Calculated properties

Cu2Sb-type MnAlGe in P4/nmm, -2% biaxial strain in the (110) plane by r2SCAN+rVV10 -> volume per atom 14.2 Å³/atom; vs experiment: unstrained MnAlGe (P4/nmm): volume = 15.15 Å³/atom (diffraction)
Al<sub>2</sub>Ga<sub>2</sub>S<sub>5</sub>Se in C2 by HSE -> computed E<sub>g</sub> (direct) 2.328 eV